Calculated properties

When mercury on the zinc site (Hg$_{Zn}$) (site 2 of 4) in 8H-zinc(II) sulfide (space group P6$_{3}$mc, No. 186) (x_Hg = 12.5%) is calculated with hybrid DFT (HSE06), the lattice parameter along the a axis is 3.872 angstrom, the cell length c is 25.45 angstrom, the average distance from the dopant site to its 4 nearest neighbors is 2.509 angstrom and the per-atom volume change ΔV/V$_{0}$ is 3.447 %.
When Mg$_{2}$CdZn$_{2}$Te$_{5}$ (space group I$\bar{4}$m2, No. 119) is calculated with DFT (r2SCAN), the lattice parameter along the a axis is 4.468 angstrom and the cell length c is 31.97 angstrom.
When O substituting for S in Ag2HgSiS2Se2 (space group C2) (1 in 8) is calculated with DFT (r2SCAN), the lattice parameter along the a axis is 12.81 angstrom, the lattice constant b is 5.661 angstrom, the cell length c is 5.712 angstrom, the mean shortest interatomic distance from the doping site is 1.592 angstrom and the per-atom volume change ΔV/V$_{0}$ is -2.299 %.
When rubidium iron molybdate (space group P$\bar{3}$, No. 147) is calculated with DFT (PBEsol) (remark: not the ground state), the lattice parameter along the a axis is 5.693 angstrom, the cell length c is 7.456 angstrom, the volumetric mass density is 3.660 g/cc, the mean nearest-neighbor separation is 1.881 angstrom and the shortest nearest-neighbor distance is 1.725 angstrom.
When P substituting for C in Ti2C (space group Fd-3m) (25% P) is calculated with DFT (r2SCAN), the lattice parameter along the a axis is 8.858 angstrom, the average distance from the dopant site to its 6 nearest neighbors is 2.329 angstrom and the per-atom volume change ΔV/V$_{0}$ is 8.355 %.
We ran DFT (r2SCAN) on SrCuBi (space group P-6m2) and found that its lattice parameter along the a axis is 4.579 angstrom and its cell length c is 4.638 angstrom.
We ran hybrid DFT (HSE06) on β-CuCNS (space group R3m, No. 160) and found that its lattice parameter along the a axis is 3.891 angstrom, its cell length c is 16.42 angstrom, its volumetric mass density is 2.814 g/cc, its mean nearest-neighbor separation is 1.476 angstrom and its avg. NN distance (S) is 1.664 angstrom. Experimentally, it has a = 3.857, c = 16.449 Å (3-layer polytype, powder X-ray diffraction). Experimentally, CuCNS (phase not stated) has a density of 2843 kg/m³, or 2.843 g/cm³ (298 K).
We ran DFT (r2SCAN) on Zr$_{4}$N (space group Cmce, No. 64) and found that its lattice parameter along the a axis is 6.466 angstrom, its lattice constant b is 11.49 angstrom, its cell length c is 5.257 angstrom, its volumetric mass density is 6.444 g/cc, its mean nearest-neighbor separation is 2.252 angstrom and its shortest nearest-neighbor distance is 2.244 angstrom.
When Sr$_{3}$Zn$_{3}$Al (space group P$\bar{1}$, No. 2) is calculated with DFT (r2SCAN), the lattice parameter along the a axis is 4.678 angstrom, the lattice constant b is 6.208 angstrom and the cell length c is 14.90 angstrom.
We ran DFT (r2SCAN) on lutetium on the indium site (Lu$_{In}$) in rock-salt indium(II) selenide (site fraction 1/16) and found that its lattice parameter along the a axis is 5.886 angstrom, its average distance from the dopant site to its 6 nearest neighbors is 2.824 angstrom and its per-atom volume change ΔV/V$_{0}$ is 1.087 %.
When titanium on the hafnium site (Ti$_{Hf}$) in Hf$_{2}$Zr$_{7}$ (space group P$\bar{6}$2m, No. 189) (site fraction 1/6) is calculated with DFT (r2SCAN), the lattice parameter along the a axis is 8.710 angstrom, the cell length c is 3.140 angstrom, the average distance from the dopant site to its 11 nearest neighbors is 3.117 angstrom and the per-atom volume change ΔV/V$_{0}$ is -0.813 %.
We ran hybrid DFT (HSE06) on Na$_{2}$BSO$_{4}$F$_{3}$ (space group P$\bar{1}$, No. 2) and found that its lattice parameter along the a axis is 6.668 angstrom, its lattice constant b is 6.657 angstrom and its cell length c is 6.693 angstrom. In the lab, Na2BSO4F3 (P-1) shows a = 6.603, b = 6.633, c = 6.635 Å (powder X-ray diffraction, on the paper's own axes).
When tin on the antimony site (Sn$_{Sb}$) in Ti$_{4}$AuSbN$_{2}$ (space group P$\bar{6}$m2, No. 187) (site fraction 1/4) is calculated with DFT (r2SCAN), the lattice parameter along the a axis is 3.114 angstrom, the cell length c is 13.24 angstrom, the average distance from the dopant site to its 12 nearest neighbors is 3.000 angstrom and the per-atom volume change ΔV/V$_{0}$ is -0.151 %.
When Y$_{6}$Co$_{2}$Zn (space group Immm, No. 71) is calculated with DFT (r2SCAN), the lattice parameter along the a axis is 9.277 angstrom, the lattice constant b is 9.631 angstrom and the cell length c is 9.808 angstrom.
We ran DFT (r2SCAN) on cadmium on the yttrium site (Cd$_{Y}$) in yttrium tetraboride (space group P4/mbm, No. 127) (site fraction 1/8) and found that its lattice parameter along the a axis is 7.108 angstrom, its cell length c is 4.037 angstrom, its average distance from the dopant site to its 18 nearest neighbors is 2.917 angstrom and its per-atom volume change ΔV/V$_{0}$ is 0.617 %.
We ran DFT (r2SCAN) on HfPtNiZn (space group F$\bar{4}$3m, No. 216) and found that its lattice parameter along the a axis is 6.222 angstrom.